Compound & Space group & Case & Theory & Remark & Result & experiment \\
\hline
cubic Ti$_2$WZn & Fm$\bar{3}$m & - & PET-OMat-S (machine-learned potential) & without LO-TO splitting & highest-frequency Γ mode without LO–TO splitting 238 1/cm & - \\
trigonal CuPd$_2$Sn$_2$ & P$\bar{3}$m1 & - & WC & - & lowest ω$_{opt}$(Γ) (< 0 if imaginary) 81.91 1/cm & - \\
RbF2 & I4/mmm & - & PBEsol & - & volume per atom 18.5 Å³ per atom & - \\
V5Ge & Cmmm & on the lattice of V5Sn & r2SCAN & - & lowest ω$_{opt}$(Γ) (< 0 if imaginary) 102.3 1/cm & - \\
orthorhombic InO$_4$V & - & [100] axis strained uniaxially by -0.8% & r2SCAN & - & energy relative to the unstrained structure 0.413 meV atom⁻¹; uniaxial stress (tension positive) -1.217 GPa & - \\
cubic CuNiV$_6$ & Pm$\bar{3}$ & - & HSE12 & - & electronic DOS in a window of about ±0.2 eV centered on the Fermi energy 0.780 states/eV per atom & - \\
orthorhombic Co$_5$Mo & Cmmm & lattice fixed to that of MoPd$_5$ & MACE-MPA-0 (machine-learned potential) & - & lowest ω$_{opt}$(Γ) (< 0 if imaginary) 44.90 1/cm & - \\
BeAg2TiSe4 & I-42m & - & SevenNet-l3i5 (machine-learned potential) & - & volume per atom 24.2 Å³ per atom & - \\
Sc3TiIr4 & P4/mmm & - & PBEsol & - & K$_0$ 189 GPa & - \\
ZrSi2 & Cmcm & -3% uniaxial strain along [100] & PBEsol & - & volume per atom 16.1 Å³ per atom & unstrained ZrSi2 (Cmcm): volume 16.79 Å³/atom (diffraction) \\
triclinic Ca$_2$O$_7$V$_2$ & P$\bar{1}$ & biaxially strained by +1% in the (001) plane & PBEsol & - & lowest ω$_{opt}$(Γ) (< 0 if imaginary) 63.84 1/cm; average ε$_∞$ 4.051; polarization-averaged long-wavelength refractive index 2.013 & - \\
rhombohedral Ge$_7$SSe$_5$Te & R3m & - & PBEsol & without LO-TO splitting & highest-frequency Γ mode without LO–TO splitting 236 1/cm & - \\